First-principles data

compound	space group	case	theory	remark	result	measured
Cu2NiTeO6	I212121	-	r²SCAN+U	-	K$_{0}$ 167 GPa	-
SrRh$_{2}$Si$_{9}$	C2/c	-	r2SCAN	-	K$_{0}$ 121 GPa	-
La5N4	Immm	-	r2SCAN	-	V/N 20.7 A^3/atom	-
TiTe$_{7}$S$_{16}$	C2	no spin	HSE06+D3	-	calculated density 4.18 g/cm^3	-
RhPt2Bi4	C2/m	(20-1) surface	r2SCAN	-	WF 4.25 eV	-
LaAuGe	P6$_{3}$mc	-	r2SCAN	-	K$_{0}$ 86 GPa	-
Zr$_{4}$Fe$_{2}$N	Fd-3m	-	r2SCAN	-	calculated density 7.08 g/cm^3; energy relative to competing phases 55 meV per atom; cohesive energy of the solid 5.89 eV/atom; DOS(E$_{F}$) 0.72 per eV per atom	-
Ba$_{3}$PbTe$_{4}$	Pmmm	-	r²SCAN+rVV10	-	formation energy from the elements -1.68 eV/atom	-
ordered Mg$_{0.125}$Zn$_{1.875}$NbN$_{3}$	P1	-	r²SCANh	-	calculated electronic band gap 3.09 eV	-
ScVGe	I4/mmm	-	PBEsol	-	magnetic moment 0.00 μB/atom	-
ordered AgGaSe$_{0.5}$S$_{1.5}$	C2	Cr substitutional on Ga (Cr$_{\mathrm{Ga}}$)	the study of a defect (r²SCAN, against HSE06's band edges)	-	ΔH$_{f}$ of the defect at E$_{F}$ = E$_{VBM}$ + E$_{g}$/2 in its most favorable growth limit 1.23 eV; mid-gap defect formation energy minimised over sites and allowed chemical potentials 1.23 eV	-
Ag$_{2}$BeSiSe$_{4}$	I-4	-	a fit to the RPA's screening (on r²SCAN's bands)	-	inverse screening length μ 1.25 Å⁻¹	-
CaZn$_{4}$S$_{5}$	P3m1	-	HSE06	-	calculated electronic band gap 2.86 eV	-
CaSc2O4	Cmcm	-	r2SCAN	-	V/N 11.8 A^3/atom	CaSc2O4 (Pnma): volume = 11.80 Å³/atom (diffraction)
GdScO$_{2}$	R-3m	-	r2SCAN	-	modulus of rigidity 103 GPa; E 252 GPa	-
Zn$_{2}$ScSbO$_{6}$	R3	-	r2SCAN	-	particle flatness (Wulff model) 1.09	-
orthorhombic praseodymium scandium oxide	-	-	r2SCAN	-	K$_{0}$ 172 GPa	-
MnFe$_{3}$Al$_{4}$	P4/mmm	-	r2SCAN	-	formation energy from the elements -0.26 eV/atom	-
YCoC$_{2}$	Amm2	-	r2SCAN	-	elongation of the crystal's equilibrium form 1.08; particle flatness (Wulff model) 1.22; Wulff-averaged surface energy 1.71 J/m^2; formation energy at a particle size of 5 nm -0.210 eV/atom; sphericity of the equilibrium crystal shape 0.89	-
Sc5Si6	Cmmm	-	r²SCAN+rVV10	-	elongation of the crystal's equilibrium form 1.09; particle flatness (Wulff model) 1.036; percentage area of the main crystallographic form in the equilibrium habit 42 %; Wulff-averaged surface energy 1.39 J/m^2; formation energy at a particle size of 5 nm -0.583 eV/atom; sphericity of the equilibrium crystal shape 0.92	-
Sc$_{3}$MgIn	Cmcm	-	r2SCAN	-	formation energy from the elements -0.29 eV/atom	-
Zr$_{2}$CoNi	Amm2	-	r2SCAN	-	elongation of the crystal's equilibrium form 1.07; particle flatness (Wulff model) 1.06; Wulff-averaged surface energy 1.86 J/m^2; formation energy at a particle size of 5 nm -0.091 eV/atom	-
HoSc(BO$_{3}$)$_{2}$	R-3	-	HSE06	without spin-orbit coupling	electron Fermi-surface complexity factor calculated with the HSE06 hybrid functional 2.8; smallest principal electron effective mass (HSE06) 1.61 m_0; m$_{e}$* (HSE06, heaviest direction) 1.93 m_0; smallest HSE06 direct gap between the first and second conduction bands near the band edge 0.38 eV; assured n-type complexity factor calculated with the HSE06 hybrid functional 2.8; assured electron density-of-states effective mass (HSE06) 3.35 m_0	-
Ti3C2N	Immm	-	PBEsol	-	V/N 9.7 A^3/atom	-